{"compound": "C", "space_group": "Fd-3m", "system": "+2% biaxial strain in the (001) plane", "measured": "unstrained C (Fd-3m): volume = 5.67 Å³/atom (303 K, diffraction)", "method": "Tersoff (force field)", "cell volume per atom [Å^3/atom]": 6}